C20H22CuO4 [P-1, triclinic] by r²SCAN+rVV10 -> volume 9 Å³ per atom; vs experiment: volume 9.38 Å³/atom (200 K, diffraction)
CoNi2Ir [I-4m2] by DFT (r2SCAN) -> formation energy 0.0 eV atom⁻¹
ordered Ba0.5Sr0.5Rh2Sn [P-6m2, hexagonal] by DFT (r2SCAN) -> C_abs/V of a small sphere in water (400–700 nm) 19 μm²/μm³, C_abs/V of a small sphere in water (700–1350 nm) 5.5 μm²/μm³
TiIr6Zn5 [Cmmm, orthorhombic] by DFT (r2SCAN) -> density of states at the Fermi energy 0.37 per eV per atom
C10H6CrO5 [P-1, triclinic] by r²SCAN+rVV10 -> elastic constant C45 -1.2 GPa, elastic constant C46 0.9 GPa, elastic constant C56 1.1 GPa
K2Y2ZrSe6 [C2/m] by hybrid DFT (HSE06) -> computed bandgap 2.2 eV
ordered Mg0.5Cd0.5Se0.5S0.5 [P3m1, trigonal] by hybrid DFT (HSE06) -> computed bandgap 2.4 eV
RbGdSe2 [P63/mmc] by r²SCAN+rVV10 -> formation energy -2.0 eV atom⁻¹